Simulation summary

DFT-PBEsol predicts that SrMnO3 (R-3c) (spins alternating (0001) planes) has a density of 5.920 g/cm³ and a mean distance to the nearest neighbour of 2.037 Å. PET-OMat-S (machine-learned potential) gives Ta4CoNi3Si4 (#25) a formation energy of -0.3 eV per atom. SevenNet-l3i5+D3(BJ) (machine-learned potential) gives AlSiO3 (P-31m) (+2% uniaxial strain along [1-100]) an energy relative to the unstrained cell of 3.834 meV/atom and a uniaxial stress, positive in tension of 5.500 GPa. DFT-r2SCAN gives CrRu2Ni9 (#123) a density of 9.411 g/cm³, a mean distance to the nearest neighbour of 2.521 Å, a lattice constant a of 3.586 Å, a lattice constant c of 10.73 Å and a mean distance from the Ru site to its 12 nearest neighbours of 2.535 Å. rVV10 predicts that C28H16N2 (#15) (at 6 GPa) has a lattice constant a of 10.05 Å, a lattice constant b of 23.41 Å, a lattice constant c of 6.488 Å, a density of 1.688 g/cm³, a mean distance to the nearest neighbour of 1.164 Å and a shortest distance from N to its first shell of neighbours of 1.342 Å. Experimentally, C28H16N2 (C2/c) has a = 11.053, b = 23.965, c = 7.263 Å (190 K, on the paper's own axes). AM05 gives D019 Ti3In (P63/mmc) (+1% uniaxial strain along [1-100]) a density of states within about 0.2 eV of the Fermi level of 0.996 states/eV per atom. PBEsol+DMFT predicts that ilmenite-type ZnTiO3 has a largest lasting moment of a d shell in the paramagnet of 0.000 μB and a largest instantaneous moment of a d shell of 1.172 μB. PET-MAD-S 1.6 (machine-learned potential) gives Na2AlF5 (#71) a volume of 12 Å³ per atom. DFT (LDA) predicts that EuSrTi2O6 (#121) has a density of states within about 0.2 eV of the Fermi level of 1.019 states/eV per atom, a spin polarisation near the Fermi level of 87.18 % and a largest spin moment on one atom of 6.519 μB. DFT-r2SCAN predicts that Mg2PtO4 (#65) has a lowest optical phonon at the zone centre (negative if imaginary) of 156.1 cm⁻¹. DFT (LDA) gives Ta3W3Mo2 (#35) a formation energy of -0.1 eV per atom. SevenNet-l3i5 (machine-learned potential) gives Ba2Mg6GaSi2 (#8) (remark: without LO-TO splitting) a highest zone-center phonon of 251 cm⁻¹. DFT-PBEsol predicts that ordered Sr0.5Ca1.5IrAgN (#51) has a density of states within about 0.4 eV of the Fermi level of 0.381 states/eV per atom, a shear modulus (Hill average) of 44.74 GPa, a Young's modulus (Hill average) of 114.2 GPa, a highest zone-centre vibration of the computed cell of 923.5 cm⁻¹, an energy relative to the Fmmm order of -5.575 meV/atom and a Poisson's ratio (Hill average) of 0.276. DFT (LDA) gives MnPt9Au2 (P4/mmm) (+1.5% biaxial strain in the (100) plane) a computed band gap of 0.0 eV. HSE12s gives Sr2Ti2O5 (P4/mmm) an elastic constant C33 of 173.2 GPa, an elastic constant C44 of 41.45 GPa, a Poisson's ratio (Hill average) of 0.293, a longitudinal speed of sound in a polycrystal of 7.035 km/s, a transverse speed of sound in a polycrystal of 3.807 km/s and an elastic Debye temperature of 541.0 K. r2SCAN+D3(BJ) gives SbSeI (Pnma) (+2.25% biaxial strain in the (001) plane, other dimensions held) an energy relative to the unstrained cell of 4.718 meV/atom and a mean in-plane stress, positive in tension of 1.020 GPa. DFT-r2SCAN gives MoCuO4 (#65) a formation energy of -1.5 eV per atom. As measured, MoCuO4 (P-1) has a formation enthalpy of -225 kcal/mol (298 K). DFT-PBEsol gives CuW8 (#139) a volume of 15 Å³ per atom. DFT-r2SCAN gives RbAlSe2O8 (#164) (at 16 GPa) an electron effective mass of 0.54 electron masses. r2SCAN+rVV10 predicts that CrTiBr5 (#71) has a density of states within about 0.2 eV of the Fermi level of 0.463 states/eV per atom, a spin polarisation near the Fermi level of 100 % and a largest spin moment on one atom of 3.877 μB. SevenNet-l3i5 (machine-learned potential) gives Nb2SeS (Cm) a volume of 17 Å³ per atom. DFT (LDA) gives Sc2Ti2Ni7Pd5 (#121) a computed band gap of 0.0 eV. DFT-PBEsol gives Ca2IrO4 (#139) a volume of 13 Å³ per atom. When Ca2IrO4 (P-62m) is measured, the volume is 11.70 Å³/atom (diffraction). DFT (LDA) predicts that Sr2ZnO2I2 (#12) (remark: doubtful) has a hole mass (harmonic mean over directions) of 0.717 m_e.